Computed values

Experiment gives AlLiO2 (P41212) a = 5.169, c = 6.268 Å (γ).
Q: What does revPBE+D3 give for γ-AlLiO2?
A: The a is 5.143 angstrom and the unit cell dimension c is 6.259 angstrom.

As measured, Ti (P63/mmc) has a = 2.95, c = 4.683 Å (α, hcp, commercially pure).
Q: What does PBEsol give for alpha-Ti (P63/mmc)?
A: The a is 2.901 angstrom and the unit cell dimension c is 4.589 angstrom.

When MnAs (P63/mmc) is measured, a = 3.71, c = 5.69 Å (NiAs type).
Q: What does revTPSS give for α-MnAs?
A: The a is 3.608 angstrom and the unit cell dimension c is 5.465 angstrom.

Experimentally, NiY (Pnma) has a = 7.12 Å (single crystal, single-crystal rotation and Weissenberg X-ray photographs, on the paper's own axes).
Q: What does r2SCAN give for FeB-type NiY?
A: The a is 7.210 angstrom, the b-axis length is 4.079 angstrom and the unit cell dimension c is 5.476 angstrom.

Experiment gives FeSe2 (Pnnm) a Debye temperature of 366 K (calorimetric, near 0 K, from T^3 law).
Task: estimate the PBE0 result for orthorhombic FeSe2.
Answer: Θ_D 478 K

Experimentally, Pd2Ga (Pnma) has a formation enthalpy of -193 kJ/mol (give or take 0.021, by high-temperature direct synthesis calorimetry).
Task: estimate the HSE06+D3 result for Pd2Ga (Pnma).
Answer: formation energy from the elements -0.84 eV per atom

In the lab, Sm4GaSbS9 (Aea2) shows a band gap of 2.23 eV (orthorhombic).
Task: estimate the HSE06 result for Sm4GaSbS9 (Aea2) (on the r2SCAN structure) (remark: 4f levels left out).
Answer: theoretical minimum direct energy gap 3.13 eV

Measurements on Li2B4O7 (I41cd) find a formation enthalpy of -804 kcal/mol, or -2.68 eV/atom (298 K).
Q: What does B3LYP give for tetragonal Li2B4O7 (I4_1cd)?
A: The formation energy from the elements is -2.66 eV per atom.

In the lab, Rb (Im-3m) shows a volume of 88.14 Å³/atom (77 K, diffraction).
Q: What does r2SCAN0 give for bcc Rb?
A: The cell volume per atom is 96.0 Å^3/atom.

As measured, Bi2Te3 (R-3m) has a band gap of 0.15 eV (rhombohedral tetradymite, spectroscopy).
Q: What does B3LYP give for rhombohedral Bi2Te3 (remark: it relaxed far from the starting structure)?
A: The theoretical energy band gap is 1.66 eV.

As measured, AlCuS2 (I-42d) has a band gap of 3.6 eV (chalcopyrite).
Q: What does DD-RSH-CAM with spin-orbit coupling give for chalcopyrite AlCuS2 (geometry optimized with r2SCAN)?
A: The theoretical minimum direct energy gap is 3.94 eV.

Task: estimate the rVV10 result for triclinic MnCu6La4S10 (P-1).
Answer: spin moment at the Mn site 4.16 Bohr magnetons

When RbI (Fm-3m) is measured, the static permittivity is 4.91 (NaCl type).
Q: What does PBEsol give for B1 RbI?
A: The static ε_r is 5.3.

When Ca5P3O12F (P63/m) is measured, a = 9.37, c = 6.88 Å (apatite).
Task: estimate the HSE06+D3 result for fluorapatite (Ca5P3O12F).
Answer: a 9.293 angstrom and unit cell dimension c 6.817 angstrom

Task: estimate the DD-RSH-CAM with spin-orbit coupling result for hexagonal La2O2S (P-3m1) (on the r2SCAN structure).
Answer: theoretical energy band gap 4.71 eV

Q: What does r2SCAN+D4 give for perovskite ScNdO3?
A: The formation energy from the elements is -3.85 eV per atom.

As measured, Al2MgO4 (Fd-3m) has a C44 of 154.8 GPa (cubic, single crystal, 298 K).
Q: What does revPBE+D3 give for Al2MgO4 spinel?
A: The elastic constant C33 is 260 GPa, the elastic constant C44 is 144 GPa and the elastic constant C66 is 144 GPa.

As measured, EuIrGe3 (I4mm) has a bulk modulus of 100 GPa (powder, 295 K, synchrotron XRD to 38 GPa in neon).
Task: estimate the r2SCANh result for EuIrGe3 (I4mm).
Answer: compression modulus 103 GPa

Task: estimate the BLYP result for orthorhombic FeTmO3 (Pnma) (remark: in its own antiferromagnetic order; 4f moments left out).
Answer: magnetic moment 0.00 μB per atom

When NaBr (Fm-3m) is measured, the longitudinal speed of sound is 3.33 km/s (298 K), the transverse speed of sound is 1.89 km/s (at 298 K) and the Debye temperature is 224 K (NaCl structure, 298 K, from elastic constants).
Task: estimate the revTPSS result for rock-salt NaBr.
Answer: v_L 3.35 km s⁻¹, transverse sound velocity v_t 1.95 km s⁻¹ and Θ_D 214 K

Q: What does G₀W₀@r2SCAN give for antifluorite K2Se (based on the r²SCAN-rVV10 crystal structure)?
A: The theoretical energy band gap is 4.12 eV.

Q: What does OFR2 give for P2Se5 (P21/c)?
A: The a is 6.933 angstrom, the b-axis length is 20.401 angstrom, the unit cell dimension c is 5.703 angstrom and the unit-cell angle β is 113.47 degrees.

Task: estimate the r2SCAN+rVV10 result for trirutile Ta2CoO6 (remark: in its own antiferromagnetic order).
Answer: magnetic moment 0.00 μB per atom

When GeO2 (P42/mnm) is measured, a = 4.39, c = 2.86 Å (rutile).
Task: estimate the r2SCAN result for tetragonal GeO2.
Answer: a 4.411 angstrom and unit cell dimension c 2.870 angstrom